Calculated properties

Q: What does rev-vdW-DF2 give for SnMo$_2$S$_6$ in P-3m1, trigonal?
A: The mean atomic volume is 19.2 Å^3/atom.

Q: What does DFT-PBEsol give for LaAuZnAs2 in P3m1?
A: The mean atomic volume is 22.0 Å^3/atom.

Task: estimate the DFT-PBEsol result for YCoZn4 in F-43m (at 7.5 GPa).
Answer: mean atomic volume 14.1 Å^3/atom

Task: estimate the DFT-PBEsol result for Pb2SeTe in Imma.
Answer: mean atomic volume 30.8 Å^3/atom

Q: What does PET-MAD-S 1.6 (machine-learned potential) give for Ru$_2$MoZr$_3$Si$_3$ in Amm2, orthorhombic (uniaxially strained by -0.5% along [001])?
A: The mean atomic volume is 16.1 Å^3/atom.

Task: estimate the PET-MAD-S 1.6 (machine-learned potential) result for InSbS2 in P2/m.
Answer: mean atomic volume 25.8 Å^3/atom

Task: estimate the Stillinger-Weber (force field) result for Hg5ZnS4TeSe in Pm.
Answer: mean atomic volume 26.0 Å^3/atom

Q: What does rVV10 give for Sn$_2$GeZnSe$_4$ in Pm, monoclinic?
A: The mean atomic volume is 27.4 Å^3/atom.

Q: What does DFT-PBEsol give for CdZn4SeTe4 in Cm (remark: doubtful: it relaxed to a cell whose proportions differ from the given one's by over 8%)?
A: The mean atomic volume is 28.0 Å^3/atom.

Q: What does rVV10 give for C$_4$H$_6$ in C2/m, monoclinic?
A: The mean atomic volume is 8.8 Å^3/atom.

Q: What does DFT-HSE06 give for NaIn4I5 in R-3m?
A: The mean atomic volume is 41.7 Å^3/atom.

Task: estimate the DFT (LDA) result for Heusler Co$_2$FeGe.
Answer: mean atomic volume 10.9 Å^3/atom

Task: estimate the DFT-r2SCAN result for ordered InP$_{0.6}$Sb$_{0.4}$ in Imm2, orthorhombic ((001) in-plane biaxial strain of +3%).
Answer: mean atomic volume 29.9 Å^3/atom

Task: estimate the DFT (LDA) result for F in I4/mmm.
Answer: mean atomic volume 9.6 Å^3/atom

Task: estimate the rVV10 result for C$_6$H$_{14}$N$_4$O$_6$ in P2$_1$/c, monoclinic ((100) in-plane biaxial strain of +3%).
Answer: mean atomic volume 8.7 Å^3/atom
In experiments on unstrained C6H14N4O6 (P21/c), the volume is 9.32 Å³/atom (200 K, diffraction).

Task: estimate the SCAN+rVV10 result for PtTiO$_4$ in Imm2, orthorhombic.
Answer: mean atomic volume 10.6 Å^3/atom

Q: What does DFT-r2SCAN give for Zn$_2$Au$_2$Ca$_3$Sb$_4$ in P-3m1, trigonal ((0001) in-plane biaxial strain of -2.4%)?
A: The mean atomic volume is 25.1 Å^3/atom.

Q: What does SCAN+rVV10 give for ordered Sn$_{0.1}$Ge$_{0.1}$Si$_{0.8}$ in Imm2, orthorhombic (uniaxially strained by -1% along [001])?
A: The mean atomic volume is 21.3 Å^3/atom.

Task: estimate the DFT-PBEsol result for Sn$_2$Rh in Fddd, orthorhombic.
Answer: mean atomic volume 19.7 Å^3/atom
When Sn2Rh (I4/mcm) is measured, the volume is 19.25 Å³/atom (diffraction).

Task: estimate the DFT-r2SCAN result for Y5ScGa2O2 in Amm2.
Answer: mean atomic volume 20.4 Å^3/atom

Q: What does DFT-r2SCAN give for Fe$_3$Ta$_2$Zr in P4/mmm, tetragonal (ferromagnetic (100) planes stacked antiferromagnetically)?
A: The mean atomic volume is 14.9 Å^3/atom.

Q: What does DFT-PBEsol give for Si in Ia-3, cubic (uniaxially strained by -1.5% along [110])?
A: The mean atomic volume is 17.9 Å^3/atom.
In the lab, unstrained Si (Ia-3) shows a volume of 18.26 Å³/atom (diffraction).

Q: What does DFT-r2SCAN give for ScYCSe in P6$_3$mc, hexagonal?
A: The mean atomic volume is 18.3 Å^3/atom.

Task: estimate the PET-OMAD-S+D3(BJ) (machine-learned potential) result for C$_2$H$_7$N$_3$O$_2$ in P-1, triclinic (at a pressure of 3 GPa).
Answer: mean atomic volume 6.8 Å^3/atom
When C2H7N3O2 (P-1) at ambient pressure is measured, the volume is 7.98 Å³/atom (293 K, diffraction).

Q: What does MACE-MPA-0 (machine-learned potential) give for ordered In$_{2.5}$Ga$_{0.5}$Se$_4$ in I-4, tetragonal?
A: The mean atomic volume is 27.8 Å^3/atom.

Task: estimate the DFT-PBEsol result for Nb3VO10 in P1 (+0.8% biaxial strain in the (001) plane).
Answer: mean atomic volume 11.6 Å^3/atom

Task: estimate the DFT-r2SCAN result for GaRbTe$_2$ in Ama2, orthorhombic.
Answer: mean atomic volume 43.0 Å^3/atom

Q: What does DFT-PBEsol give for MoW$_2$Si$_5$C$_8$ in R3m, rhombohedral?
A: The mean atomic volume is 11.2 Å^3/atom.

Q: What does DFT (LDA) give for HgAgCuSiS$_4$ in I-4, tetragonal?
A: The mean atomic volume is 19.6 Å^3/atom.

Task: estimate the DFT-r2SCAN result for MnNi6Al in P4/mmm.
Answer: mean atomic volume 11.1 Å^3/atom

Q: What does MS-B86bl give for Sn$_4$AuPd in P4/mmm, tetragonal?
A: The mean atomic volume is 23.8 Å^3/atom.

Task: estimate the DFT-PBEsol result for BiZrSc in I4/mmm, tetragonal ((110) in-plane biaxial strain of -1.5%).
Answer: mean atomic volume 22.8 Å^3/atom